magnesium thallium bismuth chloride (MgTlBiCl6) (space group P312) by rMS-RPBEl => ΔEf -1.23 eV atom⁻¹
Ga3AlPAs3 (space group R3m), +2.4% biaxial strain in the (11-20) plane by hybrid DFT (HSE06) => computed Eg (direct) 1.362 eV, strain energy Es 13.09 meV per atom, mean in-plane normal stress in the tension-positive convention 3.800 GPa
CaCdC2N4 (space group R-3m), superlattice with 1/1 periodicity by DFT (PBEsol) (remark: doubtful: two programs disagree under PBEsol) => orientation-averaged phonon thermal conductivity at 300 K 5.181 W/(m·K), basal-plane (⊥ c) lattice thermal conductivity at T = 300 K 5.450 W/(m·K), mean phonon thermal conductivity κph at 300 K, excluding phonon-isotope scattering 5.211 W/(m·K)
C54 titanium digermanide (space group Fddd), uniaxial strain ε = -1.5% along [001] by DFT (PBEsol) => DOS near EF (about ±0.2 eV) 0.342 states/eV per atom, strain energy Es 3.089 meV per atom, uniaxial tensile stress (negative in compression) -4.619 GPa
cadmium cyanamide (space group R-3m), ε = +1.5% along [11-20], all other strain components zero by BLYP => strain energy Es 0.925 meV per atom, uniaxial tensile stress (negative in compression) 1.451 GPa
α-quartz germanium dioxide (space group P3_121), uniaxial strain ε = -1.6% along [1-100] by DFT (PBEsol) (remark: without LO-TO splitting) => highest Γ-point phonon frequency 902 cm-1; vs expt.: unstrained GeO2 (P3121): highest zone-centre phonon = 960 cm⁻¹ (Raman)
C49 titanium disilicide, -2% equibiaxial strain in (100) by hybrid DFT (HSE06) => lowest optical-branch frequency at the BZ center (negative for an imaginary mode) 197.9 cm-1
intermetallic AgAuSn8 (space group C222) by DFT (r2SCAN) => mean Ag–neighbor distance (8 nearest neighbors) 2.910 Å
magnesium zirconium nitride (MgZr3N) (space group Pmmm), uniaxial strain ε = -2.4% along [100] by DFT (r2SCAN) => unit cell dimension a 3.250 Å, lattice constant b 4.451 Å, cell parameter along the c axis 6.511 Å, crystallographic density Dx 5.500 g/cm3, nearest-neighbor distance averaged over all atoms 2.433 Å, shortest N–neighbor distance in the first coordination shell 2.225 Å
Cd4MgS3Te2 (space group R3m) by DFT (r2SCAN) => crystallographic density Dx 4.807 g/cm3, nearest-neighbor distance averaged over all atoms 2.596 Å, unit cell dimension a 4.314 Å, cell parameter along the c axis 53.07 Å, mean bond length between the Mg site and its 4 nearest neighbours 2.537 Å
intermetallic BaInGa3 (space group I-4m2), under biaxial strain of +3% in the (001) plane, other dimensions fixed by DFT (r2SCAN) => DOS near EF (about ±0.2 eV) 0.270 states/eV per atom, strain energy Es 13.50 meV per atom, mean in-plane normal stress in the tension-positive convention 2.735 GPa
W3Cr5 (space group P4/mmm), on the lattice of V3Cr5 by DFT (PBEsol) => lowest optical-branch frequency at the BZ center (negative for an imaginary mode) 82.24 cm-1
strontium magnesium titanium nitride (SrMgTi2N4) (space group P4mm) by PET-OMat-S (machine-learned potential) (remark: without LO-TO splitting) => highest Γ-point phonon frequency 833 cm-1
Mg3PCl3 (space group Pm-3m) by hybrid DFT (HSE06) => computed E_gap 3.31 eV
intermetallic Ru2CuAl3 (space group Cmmm), at the lattice parameters of Ru2AuAl3 by vdW-DF-C09 => DOS near EF (about ±0.2 eV) 0.346 states/eV per atom
intermetallic CdGaSn2 (space group P4/mmm), at the lattice parameters of InGaSn2 by optPBE-vdW => computed E_gap 0.00 eV
Zr3VCo2 (space group Fmm2) by TPSS => DOS near EF (about ±0.4 eV) 1.295 states/eV per atom
scandium tantalate (space group P2_1/c) by DFT-LDA (remark: doubtful: it includes the strain energy of another functional's geometry) => ΔEf -3.56 eV atom⁻¹
copper telluride (Cu3Te2) (space group R32), at the lattice parameters of Pd3Te2 by DFT (r2SCAN) => ρ × λ parallel to the c axis 12.61 10⁻¹⁶ Ω m²
Na4KH5 (space group R-3m) by DFT (PBEsol) (remark: doubtful) => CBM effective mass 0.53 m_e
BeHgSn2As4 (space group I-42m) by HSEsol => computed Eg (direct) 0.497 eV
barium cuprate (space group Cmcm) by hybrid DFT (HSE06) (remark: doubtful: a missing or small moment may come from starting with too little spin, or none) => computed E_gap 0.00 eV
indium aluminum antimonide (In4Al3Sb7) (space group R3m) by SOGGA11 => ΔEf -0.04 eV atom⁻¹
Li4CuPBrCl (space group Imm2) by optPBE-vdW => orientationally averaged effective hole mass (harmonic average) 0.969 m_e